PBE+D3(BJ) predicts that ClY (#166) has a volume of 27.4 Å³/atom.

DFT-LDA gives zinc-blende InP (F-43m) a volume of 24.9 Å³/atom. Measurements on it find a volume of 25.41 Å³/atom (diffraction).

PET-OMAD-S+D3(BJ) (machine-learned potential) gives SSe3Zr2 (#8) a volume of 22.1 Å³/atom.

MACE-MPA-0+D3(BJ) (machine-learned potential) gives AsO4P (#62) a volume of 12.9 Å³/atom. When AsO4P (Pnma) is measured, the volume is 12.71 Å³/atom (diffraction).

PET-OMAD-S (machine-learned potential) gives AlAs2In7P3Sb3 (#6) a volume of 28.6 Å³/atom.

r2SCAN meta-GGA gives N2NbTa (#7) a volume of 10.8 Å³/atom.

PET-MAD-S 1.6 (machine-learned potential) predicts that stishovite (SiO2) (P42/mnm) has a volume of 7.8 Å³/atom. In experiments on it, the volume is 7.79 Å³/atom (diffraction).

DFT (PBEsol) gives AlAs4Ga2In2P (#8) a volume of 24.2 Å³/atom.